Calculated properties

Within HSE06 hybrid DFT, TiAg$_3$Te$_4$ in P$\bar{4}$3m (remark: doubtful: it includes the strain energy of another functional's geometry) is found to have a formation energy of -0.37 eV/atom.
Within r2SCAN meta-GGA, VMoSi$_4$ in C2/m is found to have a lattice constant a of 8.402 Å, a lattice constant b of 3.168 Å, a lattice constant c of 6.310 Å, a density of 5.531 g/cm³, a mean distance to the nearest neighbour of 2.560 Å and a β of the conventional cell of 112.0 °.
CuAu-ordered CuAlSe2 in P-4m2 (-1.6% uniaxial strain along [110]) was studied in rVV10, where its lowest optical phonon at the zone centre (negative if imaginary) equals 17.01 cm⁻¹.
Within HSE06 hybrid DFT, Ag$_3$Pd in I4/mmm is found to have a volume of 16.9 Å³/atom.
Within LAK, Pb$_4$S$_3$Te in Cmmm is found to have a calculated band gap of 0.94 eV.
Within MACE-MPA-0 (machine-learned potential), NiCu$_2$Si in I4/mmm is found to have a shear modulus (Hill average) of 39.90 GPa, a Young's modulus (Hill average) of 110.8 GPa, an elastic constant C11 of 196.2 GPa, an elastic constant C12 of 187.5 GPa, an elastic constant C13 of 124.1 GPa and an elastic constant C33 of 232.4 GPa.
Within r2SCAN meta-GGA, Ag$_3$TaS$_3$Se in R3m is found to have a density of 4.937 g/cm³, a mean distance to the nearest neighbour of 2.420 Å, a lattice constant a of 8.755 Å, a lattice constant c of 10.33 Å and a mean distance from the Ta site to its 4 nearest neighbours of 2.362 Å.
As measured, unstrained AgGaTe2 (chalcopyrite, I-42d) has a band gap of 1.32 eV (direct). AgGaTe2 in I-42d (+3% biaxial strain in the (110) plane, other dimensions held) was studied in DFT (PBEsol), where its calculated smallest direct gap equals 0.162 eV.
TaTi$_2$Mo$_5$ in I4/mmm was studied in r2SCAN+SOC, where its formation energy equals -0.10 eV/atom.
Within DFT (PBEsol), TiCuAl$_2$ in P4mm is found to have an elastic Debye temperature of 435.1 K.
Within DFT (PBEsol), Sr$_2$NF in Fd$\bar{3}$m (remark: doubtful) is found to have a hole mass (harmonic mean over directions) of 5.581 m_e.
Within B3LYP, Rb2PtSe2 in Immm (+2.4% biaxial strain in the (100) plane) is found to have a calculated band gap of 2.30 eV.
CdIn2SiO6 in R-3 was studied in evGW0@PBEsol, where its calculated band gap equals 2.58 eV.
Within PET-MAD-S 1.6 (machine-learned potential), CdZn$_4$Te$_5$ in I$\bar{4}$m2 is found to have a volume of 29.8 Å³/atom.
Within DFT (PBEsol), Ta2AlC MAX phase in P63/mmc (+2.4% biaxial strain in the (10-10) plane) (remark: without LO-TO splitting) is found to have a highest zone-center phonon frequency of 688 cm-1.
HfNbCSn in P$\bar{6}$m2 was studied in DFT (PBEsol) (remark: without LO-TO splitting), where its highest zone-center phonon frequency equals 619 cm-1.
Mg$_2$ZnSn$_3$O$_6$ in Fmm2 was studied in r2SCAN meta-GGA, where its formation energy equals -1.81 eV/atom.
Within HSE06 hybrid DFT, CuZnAlSe$_3$ in Cm is found to have a volume of 22.4 Å³/atom.
MgSn$_2$HgTe$_4$ in P2/m was studied in rVV10 (remark: doubtful: it includes the strain energy of another functional's geometry), where its formation energy equals -0.30 eV/atom.
Within DFT (PBEsol), TaAgCo4 in F-43m is found to have a net magnetic moment of 0.48 μB/atom.
Within HSE06 hybrid DFT, NbIrSn in F$\bar{4}$3m is found to have a calculated smallest direct gap of 1.849 eV.
MgPt$_2$In in P4/mmm was studied in OFR2, where its formation energy equals -0.70 eV/atom.
Cd$_4$SSe$_2$Te in R3m was studied in r2SCAN meta-GGA, where its volume equals 29.4 Å³/atom.
Mg$_2$LaAgF$_8$ in I4/mmm was studied in TASK, where its mean electron effective mass equals 0.75 m_e.
In the lab, BaAl2O4 (P63) shows an optical gap of 6.5 eV (roughly, at 10 K, by ultraviolet excitation spectroscopy, on a powder). BaAl$_2$O$_4$ in C2 (uniaxial strain ε = -1.2% along [001]) was studied in HSE06 hybrid DFT, where its calculated band gap equals 5.75 eV.
In experiments on unstrained HgSe (F-43m), the highest zone-centre phonon is 133 cm⁻¹ (90 K, Raman scattering). Within rVV10, cinnabar-type HgSe (+3% biaxial (11$\bar{2}$0) strain at constant perpendicular cell length) (remark: without LO-TO splitting) is found to have a highest zone-center phonon frequency of 202 cm-1.
V$_4$Ni in C2/m (+3% biaxial (001) strain at constant perpendicular cell length) was studied in HSE06 hybrid DFT, where its density of states within about 0.2 eV of the Fermi level equals 0.647 states/eV per atom, its energy relative to the unstrained cell equals 30.49 meV/atom and its mean in-plane stress, positive in tension equals 12.40 GPa.
Y$_2$ScInN$_4$ in P4/mmm was studied in HSE06 hybrid DFT (remark: doubtful), where its hole mass (harmonic mean over directions) equals 0.515 m_e.
Within PET-OMat-S (machine-learned potential), HgSc2SeTe3 in P1 is found to have a formation energy of -0.81 eV/atom.
Within DFT (PBEsol), SnPbGe$_3$Si$_3$ in Pm is found to have a volume of 24.8 Å³/atom.
SnAs$_2$O$_6$F$_2$ in P$\bar{3}$m1 was studied in HSE06+D3, where its volume equals 14.9 Å³/atom.
Within DFT-LDA, Ta4GaSi in I422 is found to have a density of states within about 0.2 eV of the Fermi level of 0.569 states/eV per atom.